With GGA-PBEsol, we obtain for dipotassium diselenide (KSe) (P-62m) (remark: doubtful) a static dielectric constant ε0 of 6.3.
With GGA-PBEsol, we obtain for copper indium diselenide (CuInSe2) (P3m1) a lattice parameter along the a axis of 4.068 angstrom, a lattice parameter c of 6.723 angstrom, a D_calc of 5.795 g cm⁻³, a ⟨dNN⟩ of 2.450 angstrom, a shortest Se nearest-neighbour distance of 2.389 angstrom and a longest Se–neighbour distance in the first coordination sphere of 2.666 angstrom. Experimentally, CuInSe2 (chalcopyrite, I-42d) has a density of 5.77 g/cm³.
Calculations on SnTiTe4 (P2/m) with r²SCAN+D3(BJ)-ATM yield an atomic volume of 30.5 Å³ per atom.
Calculations on a nanosheet of CaH4ZnO4 (biaxial in-plane strain ε = -0.5%) with WC yield an electron affinity of 1.42 eV.
With EAM (force field), we obtain for bcc ruthenium (under an applied pressure of 4 GPa) an atomic volume of 13.3 Å³ per atom. In the lab, Ru (P63/mmc) at ambient pressure shows a volume of 13.55 Å³/atom (diffraction).
Calculations on MoWO4 (Cmmm) (under an applied pressure of 8 GPa) with GGA-PBE yield a density of states within about 0.2 eV of the Fermi energy of 0.295 states/eV per atom.
With RPBE, we obtain for a nanosheet of lead chloride (PbCl2) (ε = +1% along the shortest lattice translation, zero transverse strain) a valence band maximum below the vacuum level of 7.36 eV.
Calculations on YScInN3 (P3m1) (+4.5% shear strain between [11-20] and [1-100]) with GW (G0W0 from PBE) yield a calculated Eg of 1.82 eV.
With rev-vdW-DF2, we obtain for hafnium ditelluride (HfTe2) (P-3m1) an atomic volume of 30.9 Å³ per atom.
With RPBE+D3, we obtain for Ce2TeS (P4/mmm) (remark: doubtful: it includes the strain energy of another functional's geometry) a formation energy of -1.54 eV/atom.
Calculations on CdPbSSe (R3m) with WC yield a formation energy of -0.44 eV/atom.
With GGA-PBEsol, we obtain for macedonite (lead titanate) (biaxial ε∥ = -1%, (110) plane) an ε⊥ (normal to the (110) plane) of 0.563 %.
Calculations on VWZrC3 (P3m1) with PET-OMAD-S (machine-learned potential) yield a formation energy of -0.45 eV/atom.
Calculations on TiPbS2Se2 (P3m1) with optB88-vdW yield a density of states within about 0.2 eV of the Fermi energy of 0.260 states/eV per atom.
With TPSS, we obtain for Co2Sc3Si3 (Cmcm) (under an applied pressure of 10 GPa) a density of states within about 0.4 eV of the Fermi energy of 0.633 states/eV per atom.
With PBE+D3(BJ), we obtain for 2H beta-gallium selenide (under an applied pressure of 0.5 GPa) an effective mass of electrons of 0.11 m0. As measured, GaSe (hexagonal, P63/mmc) at ambient pressure has an electron mass of 1.6 m_e (along c).
With LDA, we obtain for Zn4MgS5 (R3m) (biaxial ε∥ = +3%, (0001) plane) a calculated Eg of 1.88 eV.
With PET-OMat-S (machine-learned potential), we obtain for Ni3Pt2Fe5 (P4/mmm) (biaxial ε∥ = +1%, (001) plane) an atomic volume of 12.3 Å³ per atom.
Calculations on chromium diantimonide (CrSb2) (Pnn2) (-1.2% [010] uniaxial strain) with CHGNet 0.3.0 (machine-learned potential) yield a strain-induced change in total energy of 0.187 meV/atom and a σ_uniaxial (tensile > 0) of -0.302 GPa.
Calculations on In3GaO6 (R3) (+1% biaxial strain in the (0001) plane) with GGA-PBE yield a lattice parameter along the a axis of 5.509 angstrom, a lattice parameter c of 14.32 angstrom, a D_calc of 6.753 g cm⁻³, a ⟨dNN⟩ of 2.087 angstrom, a shortest In nearest-neighbour distance of 2.144 angstrom and a longest In–neighbour distance in the first coordination sphere of 2.321 angstrom.
With HSE06@PBE, we obtain for Cs2SiP2 (Ibam) (uniaxial ε_[010] = -1.5%, ε⊥ = 0) a calculated Eg of 2.07 eV.
Calculations on quadruple perovskite Mn7BiO12 (Cm) with PBE+U yield a formation energy of -1.94 eV/atom.
With GGA-PBEsol, we obtain for NiPtSi2 (Pmn21) an atomic volume of 13.4 Å³ per atom.
Calculations on ZnCdS2 (P3m1) (uniaxial ε_[11-20] = +3%, ε⊥ = 0) with GGA-PBEsol yield a directional harmonic mean hole mass ⟨1/mh*⟩⁻¹ of 0.355 m0.
Calculations on YSiGeNbS8 (I-4m2) with GGA-PBE yield an atomic volume of 22.3 Å³ per atom.
Calculations on Li2AuTi (P4/mmm) (lattice fixed to that of TiAuCu2) with GGA-PBE yield a density of states within about 0.2 eV of the Fermi energy of 0.712 states/eV per atom, a mean Fermi speed of 2.751 10⁵ m/s, a spin polarization near EF of -1.82 % and a maximum spin magnetic moment on a single atom of 0.868 Bohr magnetons.
Calculations on AuSbPCl (P3m1) with PBE+D3(BJ) yield a formation energy of 0.01 eV/atom.
With optB88-vdW, we obtain for SnZnLi2Se4 (I-4) an atomic volume of 25.4 Å³ per atom. Experiment gives SnZnLi2Se4 (Pc) a volume of 24.45 Å³/atom (296 K, diffraction).
With GFN1-xTB (tight binding), we obtain for α-Si3N4 (P31c) (+1.5% biaxial strain in the (0001) plane, other dimensions held) an effective mass of electrons of 0.82 m0. When Si3N4 (amorphous) is measured, the electron mass is 0.5 m_e (film, approximate value).
Calculations on titanium disulfide (TiS2) (P-3m1) with LDA yield a density of states within about 0.2 eV of the Fermi energy of 0.215 states/eV per atom and a mean Fermi speed of 3.913 10⁵ m/s.
Calculations on 2H-NbS2 (P63/mmc) (at 8 GPa) with GGA-PBE yield a density of states within about 0.2 eV of the Fermi energy of 0.830 states/eV per atom.
Calculations on NbLaBa2O6 (C2/m) with GGA-PBEsol (remark: doubtful) yield a directional harmonic mean hole mass ⟨1/mh*⟩⁻¹ of 1.436 m0.